Compound	Symmetry	System	Functional	Result	experimental value
InAlSn4O2	P-6m2	-	SevenNet-0 (machine-learned potential)	lowest optical-branch frequency at the BZ center (negative for an imaginary mode) 13.74 cm^-1	-
LiPtInGa	F-43m	-	PET-OMAD-S (machine-learned potential)	lowest optical-branch frequency at the BZ center (negative for an imaginary mode) 118.6 cm^-1	-
barium triselenide	P-42_1m	+0.75% equibiaxial strain in (001)	r²SCAN	lowest optical-branch frequency at the BZ center (negative for an imaginary mode) 56.25 cm^-1	-
MoVSn2S8	C2/m	-	MACE-MPA-0 (machine-learned potential)	lowest optical-branch frequency at the BZ center (negative for an imaginary mode) -118.4 cm^-1	-
Cs2SBr3I3	R3m	-	SevenNet-l3i5 (machine-learned potential)	lowest optical-branch frequency at the BZ center (negative for an imaginary mode) 17.98 cm^-1	-
ordered Hf0.5Zr0.5S0.5Se1.5	P3m1	+1.5% equibiaxial strain in (0001)	PET-OMAD-S+D3(BJ) (machine-learned potential)	lowest optical-branch frequency at the BZ center (negative for an imaginary mode) 35.24 cm^-1	-
In4Sb3P	P-43m	+1.5% uniaxial strain along [110]	LDA	lowest optical-branch frequency at the BZ center (negative for an imaginary mode) 41.42 cm^-1	-
In5P3Bi2	I-4m2	-	r²SCAN	lowest optical-branch frequency at the BZ center (negative for an imaginary mode) 24.39 cm^-1	-
ordered Ga0.5Al0.5N	P3m1	+2% equibiaxial strain in (11-20)	GGA-PBEsol	lowest optical-branch frequency at the BZ center (negative for an imaginary mode) 178.9 cm^-1; orientationally averaged electronic relative permittivity εr,∞ 5.245; mean long-wavelength refractive index 2.290	Ga0.5Al0.5N (alloy, P63mc): electronic permittivity 4.4 (film, in the basal plane, infrared ellipsometry)
SiC	Pmm2	-	GGA-PBE	lowest optical-branch frequency at the BZ center (negative for an imaginary mode) 182.3 cm^-1	-
antifluorite rubidium sulphide	Fm-3m	-	PBE+D2	lowest optical-branch frequency at the BZ center (negative for an imaginary mode) 87.82 cm^-1; orientationally averaged electronic relative permittivity εr,∞ 3.206; mean long-wavelength refractive index 1.790; linear birefringence (e-ray index minus o-ray index) 0.000	-
ordered Al0.5In0.5N	R-3m	-	LDA	lowest optical-branch frequency at the BZ center (negative for an imaginary mode) 188.4 cm^-1; orientationally averaged electronic relative permittivity εr,∞ 7.079	-